Simulation summary

| Crystal | Symmetry | Case | Theory | Remark | Calculated smallest direct gap [eV] | measured |
|---|---|---|---|---|---|---|
| Ga2AlN3 | P63mc | - | r²SCANh | - | 3.736 | Ga2AlN3 (alloy, P63mc): band gap = 4.09 eV (film, photoluminescence peak) |
| rutile GeO2 | - | - | HSE | - | 3.300 | band gap = 4.68 eV (rutile, 10 K, optical absorption) |
| trigonal ZnSiN2 | P3m1 | ε_[0001] = +2%, uniaxial | HSE | - | 1.771 | - |
| monoclinic AlBN2 | Cm | under biaxial strain of +1% in the (001) plane | PW91 | - | 2.759 | - |
| half-Heusler LuNiSb | - | under biaxial strain of +3.6% in the (111) plane | r²SCAN | doubtful: the gap is so narrow that the bands may be crossed or inverted | 0.967 | - |
| β-quartz SiO2 | - | under an applied pressure of 5 GPa | r²SCAN | - | 6.436 | SiO2 (P42/mnm) at ambient pressure: optical gap = 8.75 eV (single crystal, 290 K, optical absorption threshold) |
| cubic ZrSiO4 | F-43m | - | GGA-PBEsol | - | 5.023 | - |
| MgCdTe2 | P3m1 | -1.5% biaxial strain in the (0001) plane | r²SCAN | - | 1.943 | - |
| h-BN | - | ε_[11-20] = +0.8%, uniaxial | GFN1-xTB (tight binding) | - | 3.326 | BN (hexagonal layered, P63/mmc): smallest direct gap = 6.36 eV (film, 300 K, photocurrent excitation spectroscopy) |
| monoclinic La2ScAlO6 | C2/m | under biaxial strain of +1.5% in the (100) plane | HSE | - | 5.380 | - |
| tetragonal ordered Cd0.5Hg0.5I2 | P-4m2 | (001) biaxial strain, ε∥ = -2.25%, ε⊥ = 0 | PBE+D3 | - | 1.509 | - |
| tetragonal Na6O2BrI | P4/mmm | under biaxial strain of -0.5% in the (100) plane | GGA-PBE | - | 1.948 | - |
| InGaPAs | R3m | -1.2% biaxial strain in the (0001) plane | HSE | - | 0.916 | - |
| rhombohedral KRbSn2O3 | R-3m | - | HSEsol | - | 1.876 | - |
| SrPbTi2O6 | Amm2 | - | HSE | - | 3.859 | - |
| tetragonal Ba3Sn2 | P43212 | - | HSE | - | 1.039 | - |
| cubic SnAsF | F-43m | under an applied pressure of 6 GPa | r²SCANh | doubtful: the run may have ended in a false, metastable or unconverged electronic or spin state | 0.257 | - |
| tetragonal InAl2F9 | P4/mmm | under an applied pressure of 3 GPa | DFT-LDA | - | 5.162 | - |
| rhombohedral ScAl3O6 | R3 | - | PBE0 | - | 7.837 | - |
| trigonal Ca2NF | P-3m1 | - | HSE06@PBE | - | 2.579 | - |
| tetragonal Ge2Si | I-4m2 | under biaxial strain of +1% in the (001) plane | GGA-PBEsol | - | 0.288 | - |
| tetragonal NaCuHfN2 | P-4m2 | - | HSE | - | 2.103 | - |
| trigonal WMoS3Te | P3m1 | under biaxial strain of -1.5% in the (0001) plane | PBE0@PBE | - | 2.373 | - |
| GeSiN2O | Cm | -1.5% uniaxial strain along [100], other dimensions held | GGA-PBE | - | 3.487 | - |